When K2CuI (space group Cmcm) is calculated with r²SCAN+D3(BJ), the calculated VBM–CBM gap is 0.00 eV.
We ran r2SCAN meta-GGA on V2Pt3 (space group I4/mmm) and found that its electronic DOS in a window of about ±0.2 eV centered on the Fermi energy is 0.638 states/eV per atom, its arithmetic mean of the Voigt and Reuss shear moduli is 127.8 GPa, its E_Hill is 329.1 GPa, its single-crystal elastic constant C11 is 538.7 GPa, its single-crystal elastic constant C12 is 87.60 GPa and its single-crystal elastic constant C13 is 163.4 GPa.
We ran WC on rock-salt AlN (-3.6% biaxial strain parallel to (001), zero out-of-plane strain) and found that its strain energy per atom is 46.78 meV atom⁻¹ and its ⟨σ∥⟩ (tension positive) is -27.73 GPa.
When Li2LaGaO4 (space group I-42m) (in the Li2LaAlO4 lattice) is calculated with r²SCAN+D3(BJ)-ATM, the calculated VBM–CBM gap is 5.07 eV.
We ran r²SCAN+D3(BJ) on In2S2Te (space group I4_1md) and found that its direction-averaged optical dielectric constant is 5.489 and its long-wavelength refractive index n∞ averaged over polarisation directions is 2.343.
We ran PET-OMat-S (machine-learned potential) on PbHfO3 (space group R3m) and found that its V/N is 14.6 Å³ per atom. In the lab, PbHfO3 (Pbam) shows a volume of 13.97 Å³/atom (diffraction).
We ran N12 on BeSe (space group P-3m1) (remark: doubtful: it includes the strain energy of another functional's geometry) and found that its formation energy is -0.64 eV per atom.
We ran HSE06+D3(BJ) on MoSTe (space group R3m) ((0001) in-plane biaxial strain of +1%) and found that its calculated VBM–CBM gap is 0.88 eV.